{"formula": "Ni4CoSi10", "sg": "C2/m", "xc": "PBEsol", "calculated band gap Eg [eV]": 0.00}
{"formula": "Al2Mg2S3Te2", "sg": "P-3m1", "xc": "LDA", "volume [A^3/atom]": 23.3}
{"formula": "C10H10Cl4N2Pt", "sg": "C2/m", "case": "at 3 GPa", "xc": "r2SCAN+D3(BJ)", "remark": "without LO-TO splitting", "top zone-centre optical mode [cm^-1]": 3266}
{"formula": "Pt2B", "sg": "Pnnm", "case": "4 GPa", "xc": "PET-OMAD-S (machine-learned potential)", "volume [A^3/atom]": 12.6}
{"formula": "ReWMoNbSe8", "sg": "Pmm2", "case": "-0.75% biaxial strain parallel to (010)", "xc": "rVV10", "N(E) within ~0.4 eV of EF [states/eV per atom]": 0.477, "E_strained − E_unstrained [meV/atom]": 1.358, "mean biaxial stress (tension positive) [GPa]": -1.288}
{"formula": "CdPd7", "sg": "Fm-3m", "xc": "r2SCAN", "unit-cell parameter a [angstrom]": 7.891, "density [g/cm3]": 11.59, "avg. NN distance rNN [angstrom]": 2.790, "shortest Cd–X distance (X in the first shell) [angstrom]": 2.790, "distance from Cd to its farthest first-shell neighbor [angstrom]": 2.790}
{"formula": "CO2", "sg": "R-3c", "case": "at 2 GPa", "xc": "HSE06+D3", "volume change [%]": -15.12}
{"formula": "Ga2Al2In2Te5Se", "sg": "Cm", "case": "+4.5% [010] uniaxial strain", "xc": "r2SCAN+D3(BJ)", "E_strained − E_unstrained [meV/atom]": 11.00, "uniaxial stress (+ tensile, − compressive) [GPa]": 2.400}
{"formula": "GaAu2Sc3", "sg": "P4/mmm", "xc": "PBEsol", "frequency of the lowest Γ-point optical mode (negative values denote imaginary frequencies) [cm^-1]": 50.66}
{"formula": "GaNi5Si", "sg": "P4/mmm", "xc": "SevenNet-l3i5 (machine-learned potential)", "shear modulus (VRH average) [GPa]": 48.08, "aggregate Young's modulus Y (VRH) [GPa]": 131.9, "elastic stiffness coefficient c11 [GPa]": 224.8, "elastic stiffness coefficient c12 [GPa]": 118.0, "elastic stiffness coefficient c13 [GPa]": 163.9, "elastic stiffness coefficient c33 [GPa]": 204.2}
{"formula": "wurtzite cadmium(II) telluride", "case": "ε_biax = +1.6% in the (10-10) plane, all other strains zero", "xc": "bond-order (force field)", "E_strained − E_unstrained [meV/atom]": 4.441, "mean biaxial stress (tension positive) [GPa]": 1.264}
{"formula": "L10 AuCu", "sg": "P4/mmm", "xc": "TPSS", "volume [A^3/atom]": 14.5, "experiment": "volume 14.39 Å³/atom (diffraction)"}
{"formula": "Pd3RuNb2Si4", "sg": "P-4m2", "case": "15 GPa", "xc": "LDA (VWN)", "calculated band gap Eg [eV]": 0.00}
{"formula": "GaIn3Mg2O8", "sg": "R-3m", "xc": "PBEsol", "calculated Eg (direct) [eV]": 1.959}
{"formula": "ErTiSi", "sg": "P4/nmm", "case": "+2.4% biaxial strain in the (110) plane", "xc": "HSEsol", "spin polarization ratio near the Fermi energy [%]": 48.88, "maximum local spin moment [Bohr magnetons]": 3.114, "experiment": "ErTiSi (P4/nmm): ordered moment 8.4 μB (for Er, give or take 0.5, at 2 K, by neutron diffraction, on a powder)"}
{"formula": "La2AgAuO4", "sg": "P-1", "xc": "PBEsol+D3(BJ)", "conduction-band effective mass [m_e]": 0.63}